PBEsol gives a freestanding sheet of AsSbSeTe2 (remark: doubtful) an IP of 4.85 eV. Experimentally, ZrGeO4 (I41/a) has a highest zone-centre phonon of 802 cm⁻¹ (powder, Raman spectroscopy). r2SCAN gives ZrGeO4 in Cmmm (remark: without LO-TO splitting) a maximum zone-center phonon frequency (no LO-TO splitting) of 816 1/cm. Measurements on SiZrO4 (phase not stated) find a band gap of 6.5 eV (approximate). PBE gives SiZrO4 in #115 a calculated bandgap energy of 2.12 eV. In the lab, unstrained CdCl2 (R-3m) shows a volume of 24.94 Å³/atom (diffraction). r²SCAN+D3(BJ)-ATM predicts that CdCl2 in #166 (+1% biaxial strain in the (0001) plane) has a cell volume per atom of 25.3 Å³/atom. PET-MAD-S 1.6 (machine-learned potential) predicts that CSi7 in R3 (+1.6% biaxial strain in the (0001) plane) has a cell volume per atom of 16.2 Å³/atom. LAK predicts that Pb3Zr2Se7 in I4/mmm (remark: doubtful: it includes the strain energy of another functional's geometry) has a formation energy of -0.78 eV/atom. PBE gives Ti5Se4 in #87 (+0.75% biaxial strain in the (001) plane) a density of states within about 0.2 eV of the Fermi energy of 0.774 states/eV per atom, a strain energy of 1.179 meV/atom and a mean biaxial stress (tension positive) of 1.235 GPa. PBE+D3(BJ) gives Pt3SSe5 in #156 (+3% biaxial strain in the (0001) plane) a density of states within about 0.2 eV of the Fermi energy of 0.225 states/eV per atom, a strain energy of 19.76 meV/atom and a mean biaxial stress (tension positive) of 5.566 GPa. r2SCAN predicts that PtPdSi2 in #31 (-4.5% uniaxial strain along [100]) has a distance from Pd to its farthest first-shell neighbor of 2.934 Å and a mean lateral strain ε_lat of 1.762 %. r2SCAN predicts that HfNbTi2O8 in Pmmm (-1.2% biaxial strain in the (001) plane) has a density of states within about 0.4 eV of the Fermi energy of 0.412 states/eV per atom, a strain energy of 6.563 meV/atom and a mean biaxial stress (tension positive) of -7.646 GPa. PBE gives B20 OsSi an electron band mass of 1.73 m0. GLLB-SC gives MgZnSSe in #25 (+1% uniaxial strain along [001]) an electron band mass of 0.22 m0. SevenNet-0 (machine-learned potential) gives Sr2HfNbO6 in #123 a formation energy of -3.06 eV/atom. GLLB-SC predicts that NaI in #225 has a hole effective mass (harmonic mean over directions) of 0.893 m0. When LiNbO3 (R3c) is measured, the density is 4.648 g/cm³ (single crystal). PBE predicts that LiNbO3 in #62 has a calculated density of 4.580 g/cm^3, an average nearest-neighbor distance of 1.924 Å, an a of 5.130 Å, a length of lattice vector b of 8.830 Å, a unit-cell parameter c of 4.734 Å and a minimum Nb–neighbor distance d_min of 1.876 Å. PBEsol predicts that Cd4SeTe3 in #115 (on the lattice of Hg4SeTe3) has a bulk modulus B of 41 GPa. optB86b-vdW predicts that TaNbAsP in #44 (-3.6% biaxial strain in the (010) plane, other dimensions held) has a density of states within about 0.2 eV of the Fermi energy of 0.158 states/eV per atom, a Fermi-surface average of vF of 3.862 10⁵ m/s, a strain energy of 59.79 meV/atom and a mean biaxial stress (tension positive) of -17.23 GPa. PBE predicts that HfTiSbP in #156 (P3m1 order with 25% unlike pairs) has a formation energy of -0.95 eV/atom. PBE+D3(BJ) predicts that GaAlS3 in R-3 has an electron band mass of 0.13 m0. PBE+D3(BJ) gives Pt3Se4Te2 in P-3m1 (+1.5% biaxial strain in the (0001) plane, other dimensions held) a strain energy of 6.736 meV/atom and a mean biaxial stress (tension positive) of 3.335 GPa. SevenNet-l3i5 (machine-learned potential) gives Pb3Zn2S3Se2 in #160 (remark: without LO-TO splitting) a maximum zone-center phonon frequency (no LO-TO splitting) of 269 1/cm. r2SCAN predicts that InAl3N4 in Cm (+1.5% uniaxial strain along [010]) has a cell volume per atom of 11.7 Å³/atom. PET-OMat-S+D3(BJ) (machine-learned potential) predicts that Hf3Zr2S10 in #12 (+1% uniaxial strain along [010]) has a cell volume per atom of 21.8 Å³/atom. PBE predicts that BaCO3 in #155 has a structural energy difference relative to the P63/mmc form of -43.97 meV/atom. SCAN predicts that hcp Ru (remark: doubtful) has a Fermi-surface average of vF of 6.894 10⁵ m/s. PBE gives Ho3Mn2Si3 in Cmcm a formation energy of -0.64 eV/atom. In experiments on Rh (Fm-3m), the density is 12450 kg/m³ (300 K) and a = 3.804 Å (cF4). PBEsol predicts that fcc Rh has a calculated density of 12.62 g/cm^3, an average nearest-neighbor distance of 2.675 Å, an a of 3.783 Å and a ⟨dNN⟩ (Rh site, 12-fold coordination) of 2.675 Å. AM05 gives TaAlCo6 in #187 (remark: doubtful: it includes the strain energy of another functional's geometry) a formation energy of -0.17 eV/atom. vdW-DF predicts that InAlO3 in #160 has an electron band mass of 0.22 m0. r2SCAN gives Na2Sb4O11 in #167 (+1% biaxial strain in the (10-10) plane) an a of 6.209 Å, a unit-cell parameter c of 36.01 Å, a calculated density of 5.821 g/cm^3, an average nearest-neighbor distance of 2.037 Å, a minimum first-shell distance around Sb of 1.969 Å and a distance from Sb to its farthest first-shell neighbor of 2.046 Å. SevenNet-0 (machine-learned potential) predicts that Pb2HfTiS6 in #25 (remark: doubtful: it relaxed to a cell whose proportions differ from the given one's by over 8%; without LO-TO splitting) has a maximum zone-center phonon frequency (no LO-TO splitting) of 435 1/cm. PBEsol gives PtPb2 in #140 a density of states within about 0.2 eV of the Fermi energy of 0.543 states/eV per atom.